DFT results

formula	space group	experiment	theory	calculated E_gap [eV]
Hg₅O₄Br₂	Ibam	-	DFT-HSE06	1.12
C4H5AgN2	P21/c	-	DFT-HSE06	4.58
BaSr₂In₂As₄	C2/m	-	DFT-HSE06	0.42
Nb₂VMo₂	R3̄m	-	DFT-r2SCAN	0.00
MgNpO4	Cmmm	-	DFT-HSE06	3.14
Ba₃In₂Si₄	C2/m	-	DFT-HSE06	0.00
CsLiLa₂O₄	Cmcm	-	DFT-r2SCAN	3.64
SrGeO₃ (strontium metagermanate)	Pm3̄m	band gap = 2.7 eV (cubic perovskite)	DFT-HSE06	2.01
PtGe₄	P4/nbm	-	DFT-r2SCAN	0.00
LaRhGa₂	Cmcm	-	DFT-r2SCAN	0.00
K3Na3CrBr8	C2/m	-	DFT-HSE06	2.92
HgSeCl	P1̄	-	DFT-HSE06	1.37
MgCd₇Te₈	F4̄3m	-	GW (G0W0@r2SCAN)	1.99
Tl₃PaV₂Te₆	C2/m	-	DFT-HSE06	0.94
V₂O₃ (vanadium trioxide)	P1̄	V2O3 (phase not stated): band gap = 0.6 eV (approximate, insulating phase below about 150 K)	DFT-HSE06	2.53
Fr₃TcO₃	P2₁/m	-	DFT-HSE06	2.24
Li₃PaGe₂Se₆	C2/m	-	DFT-HSE06	1.74
Sr12Au5N2	C2/m	-	DFT-r2SCAN	0.00
W2Ni6Ru	C2/m	-	DFT-r2SCAN	0.00
Ga₂SnSe₄	Cccm	-	DFT-HSE06	2.02
Gd₂ReO₅	P4/n	-	DFT-HSE06	2.05
Ag2CrO4	Fddd	Ag2CrO4 (orthorhombic, Pnma): band gap = 1.74 eV (powder, UV-vis diffuse reflectance)	DFT-r2SCAN	0.73
Hf₅Ru₃	P4/mmm	-	DFT-r2SCAN	0.00
C28H46Ni	P-1	-	DFT-HSE06	3.09
C36H28N2NiO2	P-1	-	DFT-HSE06	2.66
Ba₃Y₂MoO₉	Immm	-	DFT-r2SCAN	1.71
Cs₂NaInP₂	Ibam	-	DFT-HSE06	2.00
Y₄Si₃S₁₂	R3c	band gap = 2.5 eV (trigonal)	DFT-HSE06	3.06
HfTiO4	Cmmm	HfTiO4 (orthorhombic, Pbcn): optical gap = 3.42 eV (film, annealed, indirect allowed transition, XPS Hf:Ti 0.38:0.62, optical absorption)	DFT-r2SCAN	2.54
KLi₂YI₆	R3	-	r2SCAN+rVV10	3.71
Mg₃InGa₃	C2/m	-	DFT-r2SCAN	0.00
C₂₈H₃₄N₄	P1̄	-	r2SCAN+rVV10	2.50